With GGA-PBEsol, we obtain for InGa$_{5}$Sc$_{2}$N$_{8}$ [P-42m, No. 111] (-2% uniaxial strain parallel to [001]) an average volume per atom of 12.5 Å³/atom. Calculations on ZnPbF$_{6}$ [P4/mmm, No. 123] with PBE+D3(BJ) yield a density ρ of 4.350 g cm⁻³, a mean nearest-neighbour distance of 2.090 Å, a lattice constant a of 4.218 Å, a lattice constant c of 8.296 Å and an average distance from the Zn site to its 6 nearest neighbors of 2.099 Å. Calculations on Al$_{3}$N$_{2}$P [P3m1, No. 156] with vdW-DF-cx yield a ΔH$_{f}$ of -1.00 eV/atom. Calculations on KSrLaTeO$_{6}$ [F-43m, No. 216] (using the AgSrLaTeO$_{6}$ cell parameters) with GGA-PBE yield a mean nearest-neighbour distance of 2.155 Å and an average distance from the K site to its 6 nearest neighbors of 2.278 Å. With GGA-PBE, we obtain for La2AlGaO6 [R-3] (at 10 GPa) an average volume per atom of 11.1 Å³/atom. Calculations on ordered Hf$_{0.5}$Zr$_{0.5}$O$_{2}$ [P-4m2, No. 115] ((100) in-plane biaxial strain of -1.2%) with GGA-PBE yield an elastic strain energy of 2.868 meV per atom and a mean in-plane stress (negative in compression) of -3.287 GPa. Calculations on PtPdSe2S2 [P21] (+3% uniaxial strain along [100], other dimensions held) with rev-vdW-DF2 yield a mean nearest-neighbour distance of 2.317 Å, a shortest Pd–neighbor distance in the first coordination shell of 2.351 Å and a first-shell Pd bond distance (max.) of 2.503 Å. Calculations on Si$_{3}$CGe$_{2}$ [Cm, No. 8] with vdW-DF-cx yield a ΔH$_{f}$ of 0.28 eV/atom. Calculations on ordered In$_{0.75}$Al$_{0.25}$P [Cm, No. 8] with GLLB-SC yield a computed VBM–CBM gap of 2.12 eV. In experiments on In0.75Al0.25P (alloy, P63mc), the band gap is 2.05 eV (nanostructure, 300 K, cathodoluminescence). Calculations on Sr2AlTaO6 [P4/mmm] (at 8 GPa) with GGA-PBE yield a computed direct gap E$_{g}$,dir of 1.610 eV. Calculations on In$_{4}$PAs$_{2}$Sb [Pm, No. 6] with vdW-DF-cx (remark: doubtful: it includes the strain energy of another functional's geometry) yield a relative energy vs. Pmm2 ordering of 4.178 meV per atom. With PET-OMAD-S (machine-learned potential), we obtain for ordered W$_{0.5}$Mo$_{0.5}$N [Pmm2, No. 25] (+1.5% uniaxial strain parallel to [100]) an elastic strain energy of 2.311 meV per atom and a uniaxial tensile stress (negative in compression) of 5.063 GPa. With r²SCAN, we obtain for CsRbO [F-43m] a hole effective mass m$_{h}$* harmonically averaged over directions of 2.695 m0. With GGA-PBE, we obtain for NaLiCu$_{2}$O$_{4}$ [P-1, No. 2] a bulk modulus B$_{0}$ of 69 GPa. Calculations on M'-yttrium orthotantalate [P2/c, No. 13] ((010) in-plane biaxial strain of +2%) with PET-OMat-S (machine-learned potential) yield an elastic strain energy of 9.813 meV per atom and a mean in-plane stress (negative in compression) of 6.014 GPa. Calculations on zinc tin trioxide [R32, No. 155] with GGA-PBEsol yield a hole effective mass m$_{h}$* harmonically averaged over directions of 1.720 m0. With PET-OMAD-S (machine-learned potential), we obtain for InGaAsBi [Pmm2, No. 25] an average volume per atom of 29.8 Å³/atom. Calculations on cubic caesium lead bromide [Pm-3m, No. 221] with GW (G0W0 from PBE) yield a computed direct gap E$_{g}$,dir of 2.489 eV. With HSE06@PBE, we obtain for CsI [Fm-3m] (+1.5% biaxial strain in the (001) plane) a computed VBM–CBM gap of 4.86 eV. As measured, unstrained CsI (Pm-3m) has a band gap of 6.2 eV. Calculations on InBNAs [R3m, No. 160] with PET-OMat-S (machine-learned potential) yield a C44 of 26.13 GPa. Calculations on BST 50/50 [R3m, No. 160] ((0001) in-plane biaxial strain of -2%) with rigid-ion Morse (force field) (remark: doubtful) yield an elastic strain energy of 12.35 meV per atom and a mean in-plane stress (negative in compression) of -8.251 GPa. With PET-MAD-S 1.6+D3(BJ) (machine-learned potential), we obtain for BiSbSeTe$_{2}$ [R3m, No. 160] (P = 3 GPa) an average volume per atom of 29.5 Å³/atom. With PW91, we obtain for Sc$_{2}$InN$_{3}$ [P-3m1, No. 164] (remark: doubtful: it includes the strain energy of another functional's geometry) a relative energy taking the C2/m atomic ordering with 44% unlike-species pairs as zero of -4.940 meV per atom. Calculations on Sr$_{2}$RuO$_{2}$S$_{2}$ [Imm2, No. 44] ((001) in-plane biaxial strain of +1%) with r²SCAN (remark: doubtful: the average over energy may be far from the value at the Fermi level itself, and can even change the other way) yield a density of states N(E) averaged over approximately E$_{F}$ ± 0.2 eV of 0.470 states/eV per atom.